Calculations on WNbGe2 in P-6m2 with DFT-PBEsol yield a volume of 16.1 Å³/atom.

With DFT (r2SCAN), we obtain for LiBr2 in P-1 a volume of 28.5 Å³/atom.

With WC, we obtain for Y3Rh2Ag in P4/mmm (-0.75% biaxial strain in the (001) plane) a volume of 20.5 Å³/atom.

With SOGGA, we obtain for Hf3Ti3Mo2WCu3 in Imm2 a volume of 15.7 Å³/atom.

Calculations on HfTiPd2W2 in Imm2 with r2SCAN+rVV10 yield a volume of 16.9 Å³/atom.

Calculations on BeHgPb2As4 in I-42m with PET-MAD-S 1.6 (machine-learned potential) yield a volume of 26.5 Å³/atom.

Calculations on MgCd2S2Te in P3m1 (at 1.5 gigapascals) with AM05 yield a volume of 26.6 Å³/atom.

Calculations on SrZnO2 (strontium zinc oxide) in R-3m (biaxial ε∥ = -2.4%, (0001) plane) with DFT-PBEsol yield a volume of 17.8 Å³/atom. When unstrained SrZnO2 (Pnma) is measured, the volume is 13.90 Å³/atom (diffraction).

With DFT (r2SCAN), we obtain for TaN in P-62m a volume of 11.4 Å³/atom. Experiment gives it a volume of 11.34 Å³/atom (diffraction).

With DFT-PBEsol, we obtain for CaCdNH in P63mc a volume of 14.6 Å³/atom.

With AM05, we obtain for ordered Cd0.25Zn0.75Te in R3m a volume of 29.8 Å³/atom.

Calculations on Ta2Te in P4/nmm with r2SCAN+D3(BJ) yield a volume of 21.4 Å³/atom.

Calculations on CsKBe2Br6 in Cm with DFT-PBEsol yield a volume of 31.4 Å³/atom.

With DFT (LDA), we obtain for ZnS (zinc sulfide) in P3m1 (biaxial ε∥ = -1%, (10-10) plane) a volume of 18.5 Å³/atom. In the lab, unstrained ZnS (4-layer polytype, P63mc) shows a volume of 19.81 Å³/atom (diffraction).

With EAM (force field), we obtain for WCo5 in P-62m a volume of 11.9 Å³/atom.

Calculations on CaPdBr5 in C2/c with r2SCAN+SOC yield a volume of 30.5 Å³/atom.

Calculations on ZrPtS3Te in P3m1 with r2SCAN+rVV10 yield a volume of 22.7 Å³/atom.

With DFT (r2SCAN), we obtain for NaInS2 in P-3m1 a volume of 21.2 Å³/atom. When NaInS2 (R-3m) is measured, the volume is 20.76 Å³/atom (diffraction).

With SCAN, we obtain for NaCl-type magnesium selenide (biaxial ε∥ = +4.5%, (110) plane) a volume of 21.7 Å³/atom.

Calculations on Rb2Mg2AsSb in P4mm with optPBE-vdW yield a volume of 31.8 Å³/atom.

Calculations on NaBaTi2O6 in P4/mmm with r2SCAN+SOC yield a volume of 12.2 Å³/atom.

With GFN1-xTB (tight binding), we obtain for Ge9C in R3m ([0001] axis strained uniaxially by -0.8%) a volume of 22.0 Å³/atom.

Calculations on Sr2K2NiO2S2 in I4/mmm with DFT-PBEsol yield a volume of 19.0 Å³/atom.

With PET-MAD-S 1.6 (machine-learned potential), we obtain for YScO3 (yttrium scandate) in R3c a volume of 12.8 Å³/atom.

Calculations on ordered In0.75Ga0.25Se in R3m ([11-20] axis strained uniaxially by -1.6%) with r2SCAN+D3(BJ) yield a volume of 28.0 Å³/atom.

Calculations on ordered Ta0.25Nb0.75C in I4/mmm with N12 yield a volume of 10.8 Å³/atom.

Calculations on PtNiCuAl3 in Amm2 with SG4 yield a volume of 13.3 Å³/atom.

Calculations on Y6BiO12 in R-3 with hybrid DFT (HSE06) yield a volume of 13.8 Å³/atom.

Calculations on Hf2PtSe6 in R-3 with DFT (LDA) yield a volume of 22.5 Å³/atom.

With PET-MAD-S 1.6 (machine-learned potential), we obtain for Sr2CuZn in R3m ([11-20] axis strained uniaxially by +3.6%) a volume of 33.5 Å³/atom.

With DFT (r2SCAN), we obtain for Mg3VO4 in P2/c (-1.2% biaxial strain in the (100) plane) a volume of 9.3 Å³/atom.

With DFT (LDA), we obtain for TlPS2Se2 in P1 a volume of 24.9 Å³/atom.